Simulation summary

Q: What does PW91 give for ordered Ge0.25Si0.75 in P3m1, #156 ((10-10)-plane biaxial strain: -2%)?
A: The calculated band gap is 0.00 eV.

Task: estimate the r2SCAN result for FeCr2Se4 in Fd-3m (remark: doubtful: the cell's symmetry or starting geometry may have kept it from a lower structure).
Answer: calculated band gap 0.00 eV

Q: What does HSEsol give for ordered Cd0.5Zn0.5S0.5Se0.5 in Pmm2, #25?
A: The calculated band gap is 1.79 eV.
As measured, Cd0.5Zn0.5S0.5Se0.5 (wurtzite, P63mc) has a band gap of 2.45 eV (film, 300 K, optical transmission).

Q: What does HSE06@PBE give for Zr3GeO8 in I-42m, #121 ((001)-plane biaxial strain: +2.4%)?
A: The calculated band gap is 5.81 eV.

Task: estimate the PBE result for TaPtAl2 in I4/mmm.
Answer: calculated band gap 0.00 eV

Q: What does HSE06 give for BaSrOSe in P4/mmm, #123 (pressurized to 6 GPa)?
A: The calculated band gap is 2.74 eV.

Q: What does PBEsol give for CdPbSe2 in P-4m2?
A: The calculated band gap is 0.66 eV.

Task: estimate the PBEsol result for Tl-2201 (Tl2Ba2CuO6) in I4/mmm, #139 ((100)-plane biaxial strain: +3%).
Answer: calculated band gap 0.00 eV

Q: What does HSE06 give for a 2D form of ordered TiSe1.5S0.5 (+4.5% in-plane biaxial strain)?
A: The calculated band gap is 1.55 eV.

Q: What does HSE06@PBE give for YGaAl2N4 in C2/m?
A: The calculated band gap is 3.13 eV.

Q: What does HSE06@PBE give for PbZnSSe in P3m1, #156 (-3% [0001] uniaxial strain)?
A: The calculated band gap is 0.58 eV.

Task: estimate the PBE0@PBE result for Ge2SiN4 in P2_1/m, #11 ((010)-plane biaxial strain: -0.8%).
Answer: calculated band gap 4.85 eV

Task: estimate the PBEsol result for α-Al2O3.
Answer: calculated band gap 6.03 eV
When it is measured, the band gap is 8.8 eV (α (sapphire)).

Task: estimate the PBEsol result for Li2PtGa in F-43m, #216 ((110)-plane biaxial strain: +3%).
Answer: calculated band gap 0.00 eV

Task: estimate the r²SCANh result for Ca3AsP in Pm-3m, #221.
Answer: calculated band gap 1.07 eV

Task: estimate the HSE06@PBE result for ordered MoS1.5Se0.5 in P-6m2, #187.
Answer: calculated band gap 1.22 eV
In experiments on MoS1.5Se0.5 (alloy, P63/mmc), the optical gap is 1.79 eV (1 layer, photoluminescence).

Q: What does HSE06 give for sulvanite-type Cu3TaS4?
A: The calculated band gap is 2.98 eV.
Measurements on it find a band gap of 2.75 eV (sulvanite).

Q: What does PBEsol0 give for LaBiIn2O6 in P-3m1 (-2.4% biaxial strain in the (0001) plane, other dimensions held)?
A: The calculated band gap is 3.09 eV.

Q: What does PBEsol give for TiS in R-3m, #166?
A: The calculated band gap is 0.00 eV.

Q: What does GLLB-SC give for wurtzite CdSe in P63mc (+1.6% biaxial strain in the (0001) plane)?
A: The calculated band gap is 1.45 eV.
Measurements on unstrained CdSe (P63mc) find a band gap of 1.73 eV (bulk).

Q: What does PBEsol give for Bi2AlFeO6 in R3 (+3% uniaxial strain along [0001]) (remark: not the ground state)?
A: The calculated band gap is 0.82 eV.

Task: estimate the PBEsol result for HfSi3O8 in R3m (on the lattice of GeSi3O8) (remark: doubtful).
Answer: calculated band gap 4.66 eV

Task: estimate the LDA result for monoclinic InGaO3 ((001)-plane biaxial strain: -0.8%).
Answer: calculated band gap 1.59 eV
When unstrained InGaO3 (β-Ga2O3 type, C2/m) is measured, the band gap is 3.3 eV (approximate).

Task: estimate the r2SCAN result for Zr2InC MAX phase in P63/mmc (-3% uniaxial strain along [0001]).
Answer: calculated band gap 0.00 eV